First-principles data

PBEsol gives ordered Cd0.75Zn0.25S (P-43m) (under +1.5% shear between [001] and [110]) a lowest ω_opt(Γ) (< 0 if imaginary) of 53.21 cm⁻¹.
PBEsol predicts that LaPdCdCu (F-43m) has a cell volume per atom of 20.1 Å³ per atom.
MACE-MPA-0 (machine-learned potential) gives Mn5NiSnGe (Amm2) (-0.5% uniaxial strain along [001]) a strain-induced change in total energy of 0.144 meV atom⁻¹ and a uniaxial stress σ (positive in tension) of -0.692 GPa.
HSE06@PBE predicts that cubic ZrO2 (Fm-3m) has a calculated direct gap Eg,dir of 5.781 eV. In the lab, ZrO2 (monoclinic, P21/c) shows a smallest direct gap of 5.3 eV (electron energy loss spectroscopy).
PBEsol predicts that BaC2 (I4/mmm) (cell parameters taken from SrC2) (remark: without LO-TO splitting) has a highest phonon wavenumber at q = 0 (without LO–TO splitting) of 1913 cm⁻¹.
PET-OMat-S (machine-learned potential) gives Pd2MnPt3Ni2 (Cmmm) (remark: without LO-TO splitting) a highest phonon wavenumber at q = 0 (without LO–TO splitting) of 224 cm⁻¹.
rev-vdW-DF2 gives ordered GeS0.25Te0.75 (Pm) (ε = +2% along [001], all other strain components zero) a calculated VBM–CBM gap of 0.30 eV.
PBEsol gives Cs2MnS2 (Ibam) (uniaxially strained by -1.5% along [001]) a magnetization M of 1.00 Bohr magnetons per atom.
PET-OMat-S (machine-learned potential) predicts that β-Ga2Se3 has a cell volume per atom of 26.2 Å³ per atom. When Ga2Se3 (Cc) is measured, the volume is 24.56 Å³/atom (diffraction).
PBEsol predicts that HgZnS2 (P3m1) (P3m1 order with 38% unlike pairs) has a cell volume per atom of 22.2 Å³ per atom.
PBE+U gives Y2TiCrO7 (Cmc21) a length of lattice vector a of 3.773 Å, a lattice constant b of 25.38 Å and a cell length c of 5.480 Å.
PET-OMAD-S (machine-learned potential) predicts that Hf2Mo3N5 (R-3m) (remark: without LO-TO splitting) has a highest phonon wavenumber at q = 0 (without LO–TO splitting) of 549 cm⁻¹.
r2SCAN predicts that GdScFe4 (F-43m) (remark: not the ground state) has a N(E) within ~0.2 eV of EF of 0.839 states/eV per atom, a spin polarization near EF of -67.40 % and a maximum site-projected spin moment of 6.522 μ_B.
PBE gives MgZn2O3 (Imm2) (under +5.4% shear between [001] and [100]) a strain-induced change in total energy of 7.693 meV atom⁻¹ and a τ of 3.712 GPa.
PET-OMAD-S (machine-learned potential) gives RuAl2B6 (R-3m) (R-3m configuration, 58% heteroatomic pairs) a formation energy of -0.05 eV per atom.
PBEsol gives antiperovskite La3AlC a density ρ of 5.599 g/cm3, an average nearest-neighbor distance of 2.778 Å, a length of lattice vector a of 5.132 Å and an average distance from the Al site to its 12 nearest neighbors of 3.629 Å.
PBE+D3(BJ) predicts that Sn3GeSi2N8 (Pm) (-1.6% biaxial strain parallel to (010)) has a cell volume per atom of 13.6 Å³ per atom.
LDA predicts that Rh (Fm-3m) has a N(E) within ~0.2 eV of EF of 1.222 states/eV per atom and a Fermi velocity averaged over the Fermi surface of 6.410 10⁵ m/s.
r2SCAN gives Bi2Cr4O9 (Pbam) a magnetization M of 0.80 Bohr magnetons per atom.
r2SCAN predicts that TiNbO4 (Pmma) (-1.5% uniaxial strain along [010]) has a length of lattice vector a of 3.888 Å, a lattice constant b of 6.056 Å, a cell length c of 9.229 Å, a density ρ of 3.130 g/cm3, an average nearest-neighbor distance of 1.892 Å and a minimum first-shell coordination distance d_min of Nb of 1.844 Å.
PBEsol predicts that ScMn6Sn6 (P6/mmm) (NM calculation) (remark: doubtful) has a N(E) within ~0.4 eV of EF of 1.638 states/eV per atom.
revPBE predicts that a two-dimensional structure of VTe2 has a N(E) within ~0.2 eV of EF of 0.551 states/eV per atom, a spin polarization near EF of -4.89 % and a maximum site-projected spin moment of 1.111 μ_B.
PBE gives Zn3PBi (Pmm2) (+1.6% biaxial strain parallel to (001)) a cell volume per atom of 23.1 Å³ per atom.
PBEsol predicts that ordered Cd0.5Zn0.5S (P3m1) has a lowest ω_opt(Γ) (< 0 if imaginary) of 52.07 cm⁻¹.
PBEsol predicts that Na6ZnGa2 (R-3m) has a density ρ of 2.420 g/cm3, an average nearest-neighbor distance of 2.883 Å, a length of lattice vector a of 5.299 Å, a cell length c of 29.01 Å and a mean first-shell distance at the Ga site of 2.431 Å.
rev-vdW-DF2 predicts that GeF2 (P42/mnm) has a formation energy of -2.04 eV per atom. When GeF2 (P212121) is measured, the formation enthalpy is -2.2745 eV/atom (298 K).
LDA gives Ge2SiN4 (Cc) an electron effective mass m* of 0.32 m₀.
HSE06@PBE gives a sheet of BiNbS2Se2 (+1.5% biaxial strain in its plane) a calculated direct gap Eg,dir of 1.070 eV.
MACE-MPA-0+D3(BJ) (machine-learned potential) gives MgCd2SeTe2 (Cm) a lowest ω_opt(Γ) (< 0 if imaginary) of 32.27 cm⁻¹.
PBE+D3(BJ) predicts that Bi2Sr2CaCu2O8 (I4/mmm) has a length of lattice vector a of 3.731 Å, a cell length c of 30.95 Å, a density ρ of 6.846 g/cm3 and an average nearest-neighbor distance of 2.158 Å. Experiment gives it a = 3.8, c = 30.8 Å and a density of 6.4 g/cm³ (2212).
r2SCAN predicts that L12 AuCu3 (Pm-3m) (uniaxially strained by +1% along [001]) has a cell volume per atom of 13.1 Å³ per atom. When unstrained AuCu3 (Pm-3m) is measured, the volume is 13.08 Å³/atom (diffraction).
PBE+U gives EuRh6Ge4 (P-6m2) a formation energy of -0.65 eV per atom.